GFN1-xTB (tight binding) gives ZrTi3O8 (Cm) a cell volume per atom of 11.4 Å3/atom.
SevenNet-0 (machine-learned potential) gives monoclinic PtNiCu2 (Cm) a cell volume per atom of 12.7 Å3/atom.
PBEsol gives trigonal TiO2 (P3_221) a cell volume per atom of 19.6 Å3/atom. Experiment gives TiO2 (P42/mnm) a volume of 10.41 Å³/atom (diffraction).
LDA gives trigonal Mg2ZnO3 (P3m1) ((0001) biaxial strain, ε = -0.8%) a cell volume per atom of 11.4 Å3/atom.
PET-MAD-S 1.6 (machine-learned potential) gives trigonal SiGe (P3m1) a cell volume per atom of 21.4 Å3/atom.
vdW-DF-cx gives BiTe (R-3m) (+1% biaxial strain in the (0001) plane) a cell volume per atom of 33.1 Å3/atom. In the lab, unstrained BiTe (P-3m1) shows a volume of 33.94 Å³/atom (diffraction).
optB88-vdW predicts that cubic Ni2Cu (Fm-3m) (at p = 20 GPa) has a cell volume per atom of 11.9 Å3/atom.
GFN1-xTB (tight binding) predicts that monoclinic SiSn (Cm) (+0.75% [010] uniaxial strain) has a cell volume per atom of 26.8 Å3/atom.
PBE predicts that monoclinic Ge3Si3N8 (Cc) ((001) biaxial strain, ε = +2.4%) has a cell volume per atom of 12.1 Å3/atom.
SevenNet-0 (machine-learned potential) predicts that monoclinic InGa2AlO6 (Cm) has a cell volume per atom of 11.5 Å3/atom.
PBEsol predicts that tetragonal HfSnO4 (P-4m2) has a cell volume per atom of 11.2 Å3/atom.
PBEsol gives trigonal Sc2InN3 (P-3m1) a cell volume per atom of 11.7 Å3/atom.
PET-OMat-S (machine-learned potential) predicts that trigonal SnZn3O4 (P3m1) (at p = 2 GPa) has a cell volume per atom of 13.6 Å3/atom.
revPBE+D3(BJ) gives wurtzite BeSe a cell volume per atom of 16.4 Å3/atom.
PET-OMat-S (machine-learned potential) gives paratellurite (TeO2) a cell volume per atom of 15.8 Å3/atom. Measurements on it find a volume of 14.70 Å³/atom (diffraction).
SevenNet-l3i5 (machine-learned potential) predicts that monoclinic Y3Sc2InN6 (Cm) ((001) biaxial strain, ε = +2%) has a cell volume per atom of 13.9 Å3/atom.
PET-OMat-S (machine-learned potential) gives trigonal SiGe15 (P3m1) a cell volume per atom of 23.7 Å3/atom.
PBEsol predicts that cubic AlN (F-43m) ((111) biaxial strain, ε = +2.25%) has a cell volume per atom of 10.9 Å3/atom. In the lab, unstrained AlN (P63mc) shows a volume of 10.43 Å³/atom (diffraction).
LDA predicts that cubic Fe (Fm-3m) has a cell volume per atom of 9.6 Å3/atom. In the lab, Fe (Fm-3m) shows a volume of 11.58 Å³/atom (diffraction).
Stillinger-Weber (force field) gives trigonal CdZnSSe (P3m1) ((0001) biaxial strain, ε = +1.5%) a cell volume per atom of 24.2 Å3/atom.
TPSS gives Cs2BaV4O12 (P4/mmm) a cell volume per atom of 20.3 Å3/atom.
optB88-vdW gives triclinic Li2W2O7 (P-1) ((001) biaxial strain, ε = -2%) a cell volume per atom of 12.2 Å3/atom. Experiment gives unstrained Li2W2O7 (P-1) a volume of 12.26 Å³/atom (diffraction).
LDA predicts that monoclinic CoNi2Pd (P2/m) has a cell volume per atom of 11.2 Å3/atom.
r2SCAN predicts that orthorhombic IrCo2NiAl4 (Pmmm) ((001) biaxial strain, ε = -1.5%) (remark: doubtful) has a cell volume per atom of 11.9 Å3/atom.
PET-OMAD-S+D3(BJ) (machine-learned potential) predicts that demicheleite-(Br) (BiSBr) (Pnma) (+1.2% [001] uniaxial strain) has a cell volume per atom of 25.0 Å3/atom. When unstrained BiSBr (Pnma) is measured, the volume is 26.00 Å³/atom (diffraction).
SevenNet-0 (machine-learned potential) predicts that In4AlP4Sb (Cm) has a cell volume per atom of 26.9 Å3/atom.
PET-OMAD-S+D3(BJ) (machine-learned potential) gives rhombohedral In2TeSe (R3m) a cell volume per atom of 29.9 Å3/atom.
MACE-MPA-0 (machine-learned potential) predicts that rhombohedral W3Mo3Co7 (R3m) has a cell volume per atom of 12.6 Å3/atom.
r2SCAN gives rock salt SnAs (at p = 2 GPa) a cell volume per atom of 23.1 Å3/atom.
GFN1-xTB (tight binding) predicts that monoclinic InGa2BN4 (Cm) (at p = 5 GPa) has a cell volume per atom of 11.3 Å3/atom.
PBEsol gives rhombohedral Ag2Cu2Al (R3m) (+1.2% [0001] uniaxial strain) a cell volume per atom of 14.4 Å3/atom.
MACE-MPA-0 (machine-learned potential) predicts that monoclinic MgCdZn2Si2O8 (C2) ((010) biaxial strain, ε = -0.5%) has a cell volume per atom of 12.5 Å3/atom.